DFT (PBEsol) predicts that KLaTi2O6 (potassium lanthanum titanium oxide) (space group P4/mmm, tetragonal) has a lowest optical-branch frequency at the BZ center (negative for an imaginary mode) of 21.98 cm-1.
DFT (PBEsol) gives Ca2Sb (space group P4/nmm) (on the lattice of Y2Sb) a N(E) within ~0.2 eV of EF of 1.137 states/eV per atom, a direction-averaged Drude plasma frequency of 1.914 eV, an in-plane Drude plasma frequency of 1.966 eV, an unscreened plasma frequency along c of 1.803 eV, a product of resistivity and electron mean free path, averaged over directions of 19.50 10⁻¹⁶ Ω m² and an in-plane ρλ product of 18.20 10⁻¹⁶ Ω m².
DFT (PBEsol) predicts that intermetallic WNb5 (space group Cmmm, orthorhombic) has a calculated energy gap of 0.00 eV.
In experiments on MgZn2O3 (alloy, P63mc), the band gap is 3.99 eV (film, optical transmission). HSE06 hybrid DFT predicts that MgZn2O3 (magnesium zinc oxide) (space group P3m1, trigonal) ((0001) biaxial strain, ε = +3%) has a calculated smallest direct gap of 2.887 eV.
optPBE-vdW gives intermetallic MgScCu (space group I4mm, tetragonal) an elastic modulus C13 of 45.87 GPa, an elastic modulus C33 of 83.11 GPa, an elastic modulus C44 of 44.74 GPa, a direction-averaged Drude plasma frequency of 5.074 eV, an in-plane Drude plasma frequency of 5.058 eV and an unscreened plasma frequency along c of 5.107 eV.
AM05 gives Ba2AuSi (space group R3m) a volume of 37.7 Å^3/atom.
r2SCAN+SOC predicts that Bi3GaP4 (space group Pm) has a N(E) within ~0.2 eV of EF of 0.222 states/eV per atom.
r2SCAN+rVV10 gives intermetallic Ca2Pd3 (space group Immm, orthorhombic) a N(E) within ~0.2 eV of EF of 0.321 states/eV per atom.